crystal; space group; system; functional; mean atomic volume [Å^3/atom]; expt.
SiSn; Pmma; -; vdW-DF2; 29.9; -
RuIrGe₂; Pmc2₁, no. 26; -; DFT-HSE06; 14.7; -
Sn₅GeSi₃C; Cm, no. 8; ε_biax = -1.5% in the (001) plane; DFT-HSE06; 24.3; -
Fr₆H₂BrCl₃; Cm, no. 8; -; HISS; 42.7; -
SnSi₆C₂Ge₅; R3m, no. 160; -; N12; 18.4; -
Fe3Pt3Sb2As; P-6; -; DFT-r2SCAN; 17.6; -
GeSi₃; P3m1, no. 156; at 2 GPa; GFN1-xTB (tight binding); 22.0; -
Ca₆Se₃S₂; C2/m, no. 12; -; DFT (LDA); 25.3; -
SbSO₃F; P2₁/m, no. 11; -; WC; 17.2; -
SrCa₅P₃At₃; Cm, no. 8; at 1.5 GPa; optPBE-vdW; 30.7; -
Ti₄S₅Te₃; P3m1, no. 156; +1.2% [11-20] uniaxial strain; DFT (LDA); 20.7; -
HfZnIn₂; P4/mmm, no. 123; -; WC; 19.4; -
CaFeO2; P4/mmm; -; DFT-HSE06; 12.5; volume 12.69 Å³/atom (diffraction)
wurtzite SiC; -; -4.5% [0001] uniaxial strain; GFN1-xTB (tight binding); 11.0; unstrained SiC (P63mc): volume 10.34 Å³/atom (diffraction)
BeZn3S3Se; R3m; -; PET-OMat-S+D3(BJ) (machine-learned potential); 18.7; -
Ge₂SiC; P-4m2, no. 115; at 6 GPa; GFN1-xTB (tight binding); 17.0; -
IrAgIn₂; Pmmm, no. 47; -; SOGGA; 17.6; -
CsZn4BiAs2; P4/mmm; +1% uniaxial strain along [001]; HISS; 25.7; -
RuPtAl₂; P4/mmm, no. 123; -; DFT-r2SCAN; 13.6; -
Hf₂ZrIr₆Pt₃; C2/m, no. 12; -; DFT-PBEsol; 15.3; -
ZnHgSe₂; P3m1, no. 156; -; DFT (LDA); 24.9; -
CuPt-ordered Ga₂PAs; R3m, no. 160; -; WC; 21.8; -
NaRhO₂; R3m, no. 160; -; mBEEF; 11.0; NaRhO2 (R-3m): volume 10.75 Å³/atom (diffraction)
CuC₄N₂H₄Cl₂; C2/m, no. 12; -; vdW-DF2; 12.4; volume 11.75 Å³/atom (295 K, diffraction)